Simulation summary

Formula  Space group  Functional  Remark  Modulus of elasticity in shear (isotropic) [GPa]  Polycrystalline elastic modulus E [GPa]  Poisson coefficient ν in the isotropic approximation  Single-crystal elastic constant C11 [GPa]  Single-crystal elastic constant C12 [GPa]  Single-crystal elastic constant C13 [GPa]  experimental value
palmierite-type strontium phosphate  -  BEEF-vdW  -  37.0  95.5  0.290  130  56.3  38.9  -
antifluorite magnesium stannide  -  vdW-DF2  -  22.7  55.5  0.221  57.3  21.2  21.2  shear modulus = 34.2 GPa (single crystal, isotropic average of measured single-crystal elastic constants), C11 = 82.4 GPa, C12 = 20.8 GPa (sound velocities)
orthorhombic OsB2  Pmmn  vdW-DF3-opt2  -  168  429  0.275  550  179  127  Young's modulus = 410 GPa (polycrystal, nanoindentation)
tetraberyllium boride (Be₄B)  P4/nmm, No. 129  LAK  -  163  354  0.0857  394  -18.9  51.0  shear modulus = 135 GPa (ceramic, contains BeO and BeB2 impurities and some porosity), Poisson's ratio = 0.094 (ceramic, 1.5% voids)
dicalcium cuprate (Ca₂CuO₃)  Immm, No. 71  BEEF-vdW  -  57.3  145  0.267  166  24.3  39.7  -
bütschliite K₂Ca(CO₃)₂  -  MS2  -  24.2  62.4  0.290  124  36.8  28.8  -
orthorhombic gadolinium orthoferrite  -  BEEF-vdW  -  68.9  180  0.308  242  124  114  -
chalcopyrite copper gallium telluride  -  r2SCANh  -  28.7  73.5  0.279  80.2  42.3  43.2  Young's modulus = 60.4 GPa (chalcopyrite, ultrasound)
chalcopyrite cadmium tin arsenide  I4̄2d, No. 122  LAK  -  26.2  66.7  0.274  73.7  37.0  37.8  Young's modulus = 75.3 GPa
portlandite calcium hydroxide  -  r2SCAN+rVV10  -  25.2  63.4  0.256  113  37.1  16.4  shear modulus = 21.2 GPa (single crystal, Brillouin scattering), Young's modulus = 51.4 GPa (single crystal, Brillouin scattering), Poisson's ratio = 0.23 (single crystal, Brillouin scattering), C11 = 102.8 GPa (single crystal, Brillouin scattering), C12 = 32 GPa (portlandite, single crystal, Brillouin spectroscopy), C13 = 8.9 GPa (single crystal, Brillouin scattering)
platinum diarsenide (PtAs₂)  Pa3̄, No. 205  r2SCAN+D3  -  102  253  0.236  346  66.7  66.7  -
potassium lead chloride (KPb₂Cl₅)  P2₁/c, No. 14  r2SCAN+D4  it relaxed far from the starting structure  12.8  33.1  0.293  46.5  20.3  21.9  shear modulus = 11 GPa (monoclinic, G44 component), Young's modulus = 24.9 GPa (E2, approximate)
Mn2Al3Si3O11(OH)3  P21/m  PBE0  -  81.8  205  0.255  221  90.6  83.4  -
hafnium germanate (HfGeO₄)  I4₁/a, No. 88  BLYP  -  86.3  226  0.307  380  153  118  -
cubic magnesium germanide  -  rev-vdW-DF2  -  43.9  103  0.168  111  21.7  21.7  shear modulus = 46.8 GPa (Voigt average from measured stiffnesses), C11 = 118 GPa (single crystal, 298 K, adiabatic), C12 = 23 GPa (single crystal, 298 K, adiabatic)
boron suboxide (B₆O)  R3̄m, No. 166  r2SCAN+D4  -  221  508  0.147  622  129  49.0  shear modulus = 198 GPa (ceramic, 298 K, with <1% B2O3, extrapolated to zero porosity), Young's modulus = 470 GPa (ceramic, 298 K, with <1% boron, extrapolated to zero porosity)